Computed values

Q: What does PBE give for Ti4Si3Ge in P2/m, monoclinic ((001)-plane biaxial strain: +1%)?
A: The D(E) averaged from about 0.2 eV below to about 0.2 eV above EF is 0.545 states/eV per atom, the strain energy is 1.065 meV/atom and the direction-averaged in-plane stress σip (positive for tension) is 1.540 GPa.

Q: What does LDA give for orthorhombic NiGe in Pnma (+1.12% shear strain between [001] and [010])?
A: The strain energy is 0.472 meV/atom and the shear stress component is 1.046 GPa.

Task: estimate the PBEsol result for alpha-pentatantalum trisilicide ((110)-plane biaxial strain: -1%).
Answer: cell volume per atom 15.5 Å³/atom
As measured, unstrained Ta5Si3 (I4/mcm) has a volume of 15.44 Å³/atom (diffraction).

Q: What does MACE-MPA-0 (machine-learned potential) give for SnHfGe2O8 in I-4, tetragonal?
A: The G_Hill is 71.77 GPa, the VRH-averaged elastic modulus E is 192.0 GPa, the elastic stiffness coefficient c11 is 388.8 GPa, the elastic stiffness coefficient c12 is 162.9 GPa, the elastic stiffness coefficient c13 is 122.1 GPa and the elastic stiffness coefficient c33 is 244.4 GPa.

Q: What does PBE+D4 give for In2TeSe in Cm, monoclinic?
A: The cell volume per atom is 32.6 Å³/atom.

Task: estimate the PBEsol result for In5P2AsBi2 in Cm.
Answer: cell volume per atom 30.4 Å³/atom

Q: What does MACE-MPA-0 (machine-learned potential) give for ZnSnSSe in R3m, rhombohedral (remark: doubtful: it relaxed to a cell whose proportions differ from the given one's by over 8%)?
A: The K0 is 18 GPa.

Task: estimate the r²SCAN+D3(BJ) result for Mo3NbS8 in Pmm2, orthorhombic ((010)-plane biaxial strain: +1.2%).
Answer: cell volume per atom 18.5 Å³/atom

Q: What does LDA give for a sheet of GeSc2Te4?
A: The EA is 4.75 eV.

Q: What does PBEsol give for Ti2CrN3 in C2/m?
A: The enthalpy of formation is -1.45 eV atom⁻¹.

Q: What does LDA give for InBN2 in P-4m2 (+1.5% uniaxial strain along [110]) (remark: without LO-TO splitting)?
A: The highest-frequency Γ mode without LO–TO splitting is 891 cm^-1.

Q: What does PET-OMat-S (machine-learned potential) give for chalcopyrite zinc silicon arsenide in I-42d, tetragonal?
A: The K0 is 67 GPa.